First-principles data

[r²SCAN] Ba3Ge4Se (P63mc): net magnetization = 0.00 μB per atom
[r²SCAN] CrBe31C16 (I-43m): heat of formation = -0.19 eV atom⁻¹
[r2SCAN+rVV10] Li4Ag5CuCd4In10S24 (P-4), neutral V_Ag, Ag-rich: formation enthalpy = 1.35 eV
[r²SCAN] Li14Zn12N13 (R3): bulk elastic modulus = 123 GPa
[r²SCAN] Zr2VSi2(111) surface (P4/mbm): WF = 4.15 eV
[r2SCAN+U] Li2Ni3O2F4 (C2/m): highest magnetic moment on any atom = 1.73 μ_B, saturation magnetisation μ_0M_s = 0.00 T, magnetic energy difference ΔE = E_other − EFM (lowest-energy other order) = -57 meV per magnetic atom
[r²SCAN] La2LuGa4AlO12 (Ibca): hydrogenic donor binding energy = 34.25 meV, effective Bohr radius of a hydrogenic donor = 15.3 Å, static relative permittivity εr screening a point charge = 13.6
[r²SCAN] C15b CaMgNi4(211) surface: surface energy per unit area = 1.58 J/m²
[PBEsol] LaThB4C2(10-17) surface (R-3m): surface energy per unit area = 1.68 J/m²
[r2SCAN+D4] germanium(IV) selenide (P-3m1): net magnetization = 0.00 μB per atom
[r²SCAN] Ba4Cu5Ag (C2/m): V/N = 35.8 Å³/atom
[r2SCAN+rVV10] NbSeS (Pnma): V/N = 21.1 Å³/atom
[r2SCAN+rVV10] RbAgUTeS2 (Cmcm) (remark: the magnetic order is undecided): net magnetization = 0.33 μB per atom
[r2SCAN+rVV10] Sr6Zn3Ga2Ge2Se16 (I213): heat of formation = -1.34 eV atom⁻¹
[the study of adsorption in HSE06+D4 (starting from r2SCAN+rVV10's structures)] Ga18Se17 (C2/m), (001) surface, slab: large (remark: at this coverage): ΔE_ads of H (HSE06-D4) = 0.27 eV
[r²SCAN] claudetite II (arsenious oxide), NSP calculation: V/N = 16.3 Å³/atom [experiment: As2O3 (P21/c): volume 15.41 Å³/atom (diffraction)]